Computed values

We ran r2SCAN meta-GGA on Cr2Ni2AgAu3 (space group Fmmm) (on the lattice of Cr2Pd2AgAu3) and found that its longitudinal sound velocity vl (polycrystalline) is 3.393 km s⁻¹, its transverse elastic wave velocity in the polycrystal is 1.687 km s⁻¹ and its Debye characteristic temperature from elastic data is 222.9 K.
When SnGeC4 (space group P-3m1) is calculated with SevenNet-l3i5 (machine-learned potential), the elastic stiffness coefficient c11 is 417.2 GPa, the elastic stiffness coefficient c12 is 178.0 GPa, the elastic stiffness coefficient c13 is 4.45 GPa, the elastic stiffness coefficient c33 is 42.54 GPa and the elastic stiffness coefficient c44 is -13.61 GPa.
We ran MN12-L on Cr4NiGaC2 (space group P-6m2) and found that its D(E) averaged from about 0.2 eV below to about 0.2 eV above EF is 0.860 states/eV per atom.
When CsPrS2 (space group R-3m) (at 1 GPa) is calculated with HISS, the theoretical band gap Eg is 0.00 eV.
We ran HSE06 hybrid DFT on Sc2S3 (space group Fddd) (+1.2% biaxial strain in the (001) plane) and found that its a-axis lattice constant is 7.506 Å, its cell parameter along the b axis is 10.54 Å, its lattice parameter c is 21.96 Å, its crystallographic density Dx is 2.846 g/cm3, its mean distance to the closest neighbouring atom is 2.560 Å and its shortest Sc–neighbor distance in the first coordination shell is 2.558 Å. Measurements on unstrained Sc2S3 (orthorhombic, Fddd) find a density of 2.91 g/cm³ (298 K).
When Zr3Rh (space group Pm-3n) is calculated with r2SCAN meta-GGA, the atomic volume is 19.9 Å³/atom.
We ran r²SCAN+rVV10 on WSe2 (space group P-6m2) (under biaxial strain of +3% in the (0001) plane) and found that its theoretical direct gap Eg,dir is 1.290 eV. In experiments on unstrained WSe2 (P63/mmc), the smallest direct gap is 1.69 eV (0 K, reflectance of the A exciton).
We ran DFT (PBEsol) on LaCe2In2 (space group Imm2) (uniaxially strained by -1.6% along [100]) and found that its theoretical band gap Eg is 0.00 eV.
We ran ωB97X on Ba2Sr2SnS5 (space group P1) (P1-type order, 50% pairs of dissimilar atoms) and found that its theoretical band gap Eg is 6.77 eV.
We ran HSE06 hybrid DFT on NbW5Mo (space group Fmm2) (under biaxial strain of +2.25% in the (001) plane) and found that its D(E) averaged from about 0.2 eV below to about 0.2 eV above EF is 0.336 states/eV per atom, its strain energy per atom is 24.26 meV atom⁻¹ and its average of the two in-plane principal stresses (tension taken as positive) is 10.23 GPa.
When β-MgMoO4 (space group C2/m) (under biaxial strain of -0.75% in the (001) plane) is calculated with DFT (PBEsol), the theoretical direct gap Eg,dir is 3.683 eV. Measurements on MgMoO4 (C2/m) find an optical gap of 4.97 eV (the energy at which the edge's Urbach tails converge, from 100 to 500 K, by optical absorption, on a single crystal).
We ran r2SCAN meta-GGA on Ti3MoAl2 (space group P-3m1) (uniaxially strained by -0.75% along [0001]) and found that its theoretical band gap Eg is 0.00 eV.
When Si7GeSn6 (space group Imm2) is calculated with DFT (PBEsol), the heat of formation is 0.13 eV atom⁻¹.
We ran r2SCAN meta-GGA on SrMnSn (space group P4/nmm) (at p = 1 GPa) and found that its ΔV/V0 is -2.285 %.
When Ag2CoSiTe4 (space group I-42m) (under biaxial strain of +1.6% in the (001) plane) is calculated with PET-OMat-S (machine-learned potential), the atomic volume is 29.9 Å³/atom.
When C2H9N4O4Bi (space group Cc) is calculated with HSE06+D3, the atomic volume is 9.6 Å³/atom.
When HfTi3O8 (space group C2/m) is calculated with DFT (PBEsol) (remark: doubtful), the electron band mass is 0.91 m₀.
We ran PET-MAD-S 1.6 (machine-learned potential) on V3MoC4 (space group I4/mmm) (remark: without LO-TO splitting) and found that its top zone-centre optical mode is 639 1/cm.
When TlScF6 (space group R-3) is calculated with SevenNet-0 (machine-learned potential) (remark: doubtful: it relaxed to a cell whose proportions differ from the given one's by over 8%), the heat of formation is -2.85 eV atom⁻¹.
We ran DFT (PBEsol) on Hf2Rh (space group I4/mmm) and found that its D(E) averaged from about 0.2 eV below to about 0.2 eV above EF is 0.733 states/eV per atom and its mean Fermi velocity ⟨vF⟩ is 3.660 10⁵ m/s.
We ran HSE06 hybrid DFT on CdMnSn (space group P4/nmm) (remark: not the ground state) and found that its atomic volume is 22.4 Å³/atom.
When Os4O5 (space group Cmcm) is calculated with HSE12s, the atomic volume is 11.9 Å³/atom.
We ran AM05 on BeHg3Se2Te2 (space group Pmm2) and found that its reflectance R at λ = 589 nm is 35.95 %, its refractive index at 589 nm is 3.505, its extinction coefficient at 589 nm is 1.262, its refractive index at 193 nm is 1.644 and its extinction coefficient at 193 nm is 2.100.
When FeCo2Ni9 (space group P4/mmm) is calculated with HSE06 hybrid DFT (remark: doubtful: it includes the strain energy of another functional's geometry), the heat of formation is -0.13 eV atom⁻¹.
When MnHg3Se4 (space group P-43m) (under biaxial strain of +1% in the (111) plane) is calculated with r²SCAN+rVV10, the atomic volume is 28.3 Å³/atom.
We ran DFT (PBEsol) on Cd2Sn2S3Te (space group Cm) and found that its heat of formation is -0.42 eV atom⁻¹.
When Ni3B2 (space group Immm) (uniaxially strained by +2% along [001], zero transverse strain) is calculated with r2SCAN meta-GGA, the theoretical band gap Eg is 0.00 eV.
We ran N12-SX on BI3 (space group P63/m) (at p = 6 GPa) and found that its theoretical band gap Eg is 2.78 eV.
When FeNiF6 (space group R-3) is calculated with mBEEF, the D(E) averaged from about 0.2 eV below to about 0.2 eV above EF is 0.211 states/eV per atom, the spin polarisation near the Fermi level is 100 % and the highest spin magnetic moment among all atomic sites is 4.027 Bohr magnetons.
We ran DFT (PBEsol) on Zr2MnRh (space group Cmmm) and found that its atomic volume is 16.3 Å³/atom.
When CaHfNb2O8 (space group I-4m2) is calculated with DFT (PBEsol), the onset of the high-absorption region (α ≥ 10/μm) is 4.367 eV, the reflectance R at λ = 589 nm is 15.32 %, the refractive index at 589 nm is 2.286, the extinction coefficient at 589 nm is 0.000, the refractive index at 193 nm is 2.469 and the extinction coefficient at 193 nm is 1.383.
We ran DFT (PBEsol) on Pb2Si5C4Ge3 (space group R3m) (at p = 1 GPa) and found that its atomic volume is 16.4 Å³/atom.